Calculated properties

WC run on Zn3Ag (space group P-6m2) finished: mean atomic volume = 14.7 Å^3/atom
r²SCAN+SOC run on Ru₅WN₃ (space group P3m1) finished: D(E) averaged from about 0.2 eV below to about 0.2 eV above E_F = 0.980 states/eV per atom
HSE06 run on beta-KrF₂, at 1 GPa finished: calculated smallest direct gap = 4.965 eV
r2SCAN run on Ag2AlGaS2Te2 (space group P1) finished: electron effective mass m* = 0.16 m_0
PBEsol run on In₂Al₂YLa (space group P-3m1), on the lattice of LaYZn2In2 finished: mean nearest-neighbour (NN) spacing = 2.870 Å, average nearest-neighbor distance at the 3-coordinate Al site = 2.675 Å
PBEsol run on Pt2Mo-type VNi2 (space group Immm), +3% uniaxial strain along [001], other dimensions held (remark: without LO-TO splitting) finished: highest-frequency Γ mode without LO–TO splitting = 266 cm^-1
OFR2 run on Ga₂Sr (space group P6/mmm), on the lattice of LaGa2 finished: D(E) averaged from about 0.2 eV below to about 0.2 eV above E_F = 0.519 states/eV per atom, mean Fermi velocity ⟨v_F⟩ = 4.635 10⁵ m/s
N12 run on Ga₂Cu₂Y (space group I4/mmm) finished: ΔE_f = -0.46 eV atom⁻¹
r²SCAN+D3(BJ)-ATM run on AgSrSCl (space group P4/nmm), +1.2% uniaxial strain along [001] finished: mean atomic volume = 22.8 Å^3/atom
PBEsol run on Cu₄PdNb (space group F-43m) finished: bulk modulus B_0 = 196 GPa
HSE06 run on GaZnTiLi (space group Pmmm) finished: ΔE_f = -0.30 eV atom⁻¹
MACE-MPA-0 (machine-learned potential) run on SrPbHgO2ICl (space group Cm) finished: Hill shear modulus = 8.54 GPa, aggregate Young's modulus Y (VRH) = 22.70 GPa, Poisson's ratio (Voigt–Reuss–Hill average) = 0.329, longitudinal wave speed c_L in a polycrystal = 2.323 km/s, transverse sound velocity v_t of the polycrystalline aggregate = 1.172 km/s, elastic Debye temperature θ_D = 131.5 K
rev-vdW-DF2 run on PbSH₂ (space group Cm) finished: calculated smallest direct gap = 2.119 eV
r2SCAN run on RhPt (space group Pmmn) finished: mean atomic volume = 14.6 Å^3/atom
PBEsol run on Ru₂SrAs₂ (space group I4/mmm) finished: theoretical density = 7.652 g/cc, mean nearest-neighbour (NN) spacing = 2.594 Å, lattice parameter a = 4.170 Å, unit-cell edge length c = 10.97 Å, average nearest-neighbor distance at the 16-coordinate Sr site = 3.384 Å; vs experiment: a = 4.171, c = 11.184 Å (ThCr2Si2-type tetragonal, powder XRD)
PET-OMat-S (machine-learned potential) run on CuAg (space group Pmmn) (remark: without LO-TO splitting) finished: highest-frequency Γ mode without LO–TO splitting = 195 cm^-1
rev-vdW-DF2 run on ZnIrLa (space group P-6m2), +2.4% uniaxial strain along [1-100] (remark: without LO-TO splitting) finished: highest-frequency Γ mode without LO–TO splitting = 206 cm^-1
r²SCAN+SOC run on MoWSi4 (space group Cmmm), on the lattice of MoWGe4 finished: D(E) averaged from about 0.2 eV below to about 0.2 eV above E_F = 0.084 states/eV per atom
r2SCAN run on rock-salt TiN (space group Fm-3m) (remark: without LO-TO splitting) finished: highest-frequency Γ mode without LO–TO splitting = 523 cm^-1
HSE06 run on ordered Mg₀.₅Zn₀.₅O (space group P4/nmm) finished: calculated smallest direct gap = 4.741 eV; vs experiment: Mg0.5Zn0.5O (alloy, P63mc): band gap = 4.5 eV (film)
rVV10 run on ordered Mg₀.₅Cd₀.₅At₂ (space group I4₁/a) finished: bulk modulus B_0 = 16 GPa
HSE06+D3 run on AuAlSe2 (space group Pccm) finished: theoretical density = 6.062 g/cc, mean nearest-neighbour (NN) spacing = 2.420 Å, lattice parameter a = 5.068 Å, b = 6.644 Å, unit-cell edge length c = 6.214 Å, Se–neighbour distance averaged over the 3 closest atoms = 2.422 Å
AM05 run on InMn₂Ge (space group I4mm) (remark: doubtful: it includes the strain energy of another functional's geometry) finished: ΔE_f = 0.22 eV atom⁻¹
rVV10 run on GaS (space group R-3m) (remark: doubtful: it relaxed to a cell whose proportions differ from the given one's by over 8%) finished: mean atomic volume = 22.5 Å^3/atom; vs experiment: GaS (P63/mmc): volume = 21.57 Å³/atom (diffraction)
r2SCAN run on AlGa₂N₃ (space group P31m) finished: lattice parameter a = 5.466 Å, unit-cell edge length c = 5.124 Å, theoretical density = 5.221 g/cc, mean nearest-neighbour (NN) spacing = 1.912 Å
optPBE-vdW run on HP-clinoenstatite MgSiO₃, at 8 GPa finished: lowest optical phonon frequency at Γ (imaginary shown as negative) = 168.3 cm^-1
HSE06 run on Ga3AsN2 (space group Cmc21) finished: lowest optical phonon frequency at Γ (imaginary shown as negative) = 103.1 cm^-1
r2SCAN run on Cu₂Ni (space group I4/mmm), -2.4% uniaxial strain along [110] finished: mean atomic volume = 11.0 Å^3/atom
PET-OMat-S (machine-learned potential) run on ordered Ta₀.₅Nb₀.₅Ti₀.₅Hf₁.₅Si₂ (space group Pm) finished: bulk modulus B_0 = 163 GPa
HSE06 run on PbB₂GeO₆ (space group R-3), on the lattice of CaB2GeO6 finished: calculated VBM–CBM gap = 5.32 eV
r2SCAN run on anticotunnite Li₂O, -1% uniaxial strain along [010] (remark: without LO-TO splitting) finished: highest-frequency Γ mode without LO–TO splitting = 691 cm^-1; vs experiment: unstrained Li2O (antifluorite, Fm-3m): highest zone-centre phonon = 520 cm⁻¹ (powder, Raman spectroscopy)
r²SCAN+SOC run on V₃Ta₂Ge (space group R-3m) finished: D(E) averaged from about 0.2 eV below to about 0.2 eV above E_F = 0.931 states/eV per atom